Calculated properties

α-tungsten monoboride, -3% uniaxial deformation along [110], cell otherwise fixed by GGA-PBEsol → theoretical energy gap 0.00 eV [experiment: unstrained WB (I41/amd): band gap = 0 eV (a metal, no gap)]
MoSnS$_{3}$Se (space group P3m1, No. 156), under 3 GPa by rev-vdW-DF2 → theoretical energy gap 0.00 eV
CuY$_{2}$KS$_{4}$ (space group Cmcm, No. 63), biaxial ε$_{∥}$ = +1%, (001) plane by r2SCAN meta-GGA → theoretical energy gap 1.20 eV
4H-SiC (space group P63mc), +1% biaxial strain in the (0001) plane by GW (G0W0 from PBE) → theoretical energy gap 3.05 eV [experiment: unstrained SiC (4H, P63mc): band gap = 3.26 eV (indirect)]
ZnMg$_{2}$O$_{3}$ (space group Immm, No. 71), biaxial ε$_{∥}$ = +2%, (010) plane by GW (G0W0 from PBEsol) → theoretical energy gap 4.39 eV
zincblende indium nitride, +3% uniaxial deformation along [110], cell otherwise fixed by WC → theoretical energy gap 0.00 eV [experiment: unstrained InN (zincblende, F-43m): band gap = 0.61 eV (direct)]
Ti$_{2}$SrPbO$_{6}$ (space group P4/mmm, No. 123), lattice fixed to that of BaSrTi$_{2}$O$_{6}$ by DFT-LDA → theoretical energy gap 1.77 eV [experiment: Pb0.5Sr0.5TiO3 (alloy): optical gap = 3.55 eV (film)]
HfZnAu$_{2}$S$_{4}$ (space group I-42m, No. 121) by mBJ → theoretical energy gap 1.70 eV